Simulation summary

[HSE06 hybrid DFT] SrMn2CrF8 in Cmmm: electronic permittivity = 2.19, refractive index = 1.48, birefringence = 0.039, reflectance below the gap = 0.037, electronic polarisability = 11.9 Å³ per formula unit
[r2SCAN meta-GGA] SrV2O6 in C222: electronic permittivity = 3.65, refractive index = 1.91, birefringence = 0.086, reflectance below the gap = 0.098, electronic polarisability = 14.6 Å³ per formula unit, highest polar longitudinal frequency = 1043 cm-1
[HSE06 hybrid DFT] colquiriite-type LiCaCrF6: electronic permittivity = 2.16, refractive index = 1.47, birefringence = 0.010, reflectance below the gap = 0.036, electronic polarisability = 7.29 Å³ per formula unit
[r2SCAN and HSE06] Ca2Ru3O8 in C2/m: electronic permittivity = 5.39, ionic permittivity = 9.06, refractive index = 2.32, birefringence = 0.681, reflectance below the gap = 0.158, electronic polarisability = 23.6 Å³ per formula unit
[r2SCAN meta-GGA] MgGaO(BO3) in Pnma: electronic permittivity = 3.15, ionic permittivity = 6.42, refractive index = 1.78, birefringence = 0.038, reflectance below the gap = 0.078, electronic polarisability = 6.55 Å³ per formula unit
[HSE06 hybrid DFT] K3Pb2Cl8 in P-1: electronic permittivity = 2.65, refractive index = 1.63, birefringence = 0.238, reflectance below the gap = 0.057, electronic polarisability = 40.2 Å³ per formula unit
[r2SCAN meta-GGA] BeGeAsP in Cc: electronic permittivity = 10.4, ionic permittivity = 1.12, refractive index = 3.22, birefringence = 0.074, reflectance below the gap = 0.277, electronic polarisability = 13.4 Å³ per formula unit
[r2SCAN meta-GGA] Hf3SiO8 in I-42m: electronic permittivity = 4.35, ionic permittivity = 15.4, refractive index = 2.09, birefringence = 0.061, reflectance below the gap = 0.124, electronic polarisability = 16.0 Å³ per formula unit
[HSE06 hybrid DFT] SrGa2S4 in Cccm: electronic permittivity = 4.64, refractive index = 2.15, birefringence = 0.220, reflectance below the gap = 0.134, electronic polarisability = 21.9 Å³ per formula unit
[r2SCAN meta-GGA] NaCl: electronic permittivity = 2.41, ionic permittivity = 3.08, refractive index = 1.55, birefringence = 0.000, reflectance below the gap = 0.047, electronic polarisability = 3.37 Å³ per formula unit [experimental value: electronic permittivity = 2.34, refractive index = 1.54 (visible)]
[r2SCAN and r2SCAN+rVV10] LiC3O3N3H3Cl in R3m: electronic permittivity = 2.57, ionic permittivity = 1.69, refractive index = 1.60, birefringence = 0.278, reflectance below the gap = 0.054, electronic polarisability = 12.9 Å³ per formula unit
[r2SCAN meta-GGA] MgScON in P4/mmm: electronic permittivity = 6.19, ionic permittivity = 21.2, refractive index = 2.49, birefringence = 0.502, reflectance below the gap = 0.182, electronic polarisability = 6.40 Å³ per formula unit
[r2SCAN meta-GGA] pyrochlore Sc2Si2O7 (remark: has imaginary modes): electronic permittivity = 4.11, refractive index = 2.03, birefringence = 0.000, reflectance below the gap = 0.115, electronic polarisability = 12.2 Å³ per formula unit, highest polar longitudinal frequency = 881 cm-1 [experimental value: Sc2Si2O7 (thortveitite, C2/m): refractive index = 1.809 (single crystal, at 589 nm, greatest principal value)]
[r2SCAN and r2SCAN+rVV10] Ba4CaTe5 in R-3m: electronic permittivity = 5.53, ionic permittivity = 5.78, refractive index = 2.35, birefringence = 0.009, reflectance below the gap = 0.163, electronic polarisability = 58.6 Å³ per formula unit
[HSE06 hybrid DFT] La2Cu2O2TeSe in P4mm: electronic permittivity = 6.86, refractive index = 2.62, birefringence = 0.184, reflectance below the gap = 0.200, electronic polarisability = 24.4 Å³ per formula unit
[HSE06 hybrid DFT] beta-Cu2V2O7 in C2/c: electronic permittivity = 4.11, refractive index = 2.03, birefringence = 0.210, reflectance below the gap = 0.115, electronic polarisability = 17.7 Å³ per formula unit [experimental value: refractive index = 2.055 (β, at 589 nm)]
[HSE06 hybrid DFT] Ba(H2PO2)2 in Ccce: electronic permittivity = 2.60, refractive index = 1.61, birefringence = 0.021, reflectance below the gap = 0.055, electronic polarisability = 12.0 Å³ per formula unit
[HSE06 hybrid DFT] RuP3O9 in P2_1/c: electronic permittivity = 2.55, refractive index = 1.60, birefringence = 0.053, reflectance below the gap = 0.053, electronic polarisability = 15.9 Å³ per formula unit
[r2SCAN meta-GGA] Ca2Al2Sn2O9 in Pbcn: electronic permittivity = 3.37, ionic permittivity = 6.12, refractive index = 1.84, birefringence = 0.056, reflectance below the gap = 0.087, electronic polarisability = 19.4 Å³ per formula unit
[HSE06 hybrid DFT] Ga7AlP8 in F-43m: electronic permittivity = 8.68, refractive index = 2.95, birefringence = 0.000, reflectance below the gap = 0.243, electronic polarisability = 55.8 Å³ per formula unit
[HSE06 hybrid DFT] SnTeO4 in Pnc2: electronic permittivity = 4.91, refractive index = 2.22, birefringence = 0.176, reflectance below the gap = 0.143, electronic polarisability = 10.8 Å³ per formula unit
[r2SCAN meta-GGA] AgGaAl4S8 in P-42m: electronic permittivity = 4.87, ionic permittivity = 2.60, refractive index = 2.21, birefringence = 0.035, reflectance below the gap = 0.142, electronic polarisability = 40.9 Å³ per formula unit
[r2SCAN and HSE06] Gd2W3O12 in Pbcn: electronic permittivity = 2.59, ionic permittivity = 3.74, refractive index = 1.61, birefringence = 0.019, reflectance below the gap = 0.054, electronic polarisability = 30.7 Å³ per formula unit
[r2SCAN meta-GGA] PbBiO(AsO4) in C2/m (remark: has imaginary modes): electronic permittivity = 4.68, refractive index = 2.16, birefringence = 0.114, reflectance below the gap = 0.135, electronic polarisability = 15.8 Å³ per formula unit, highest polar longitudinal frequency = 878 cm-1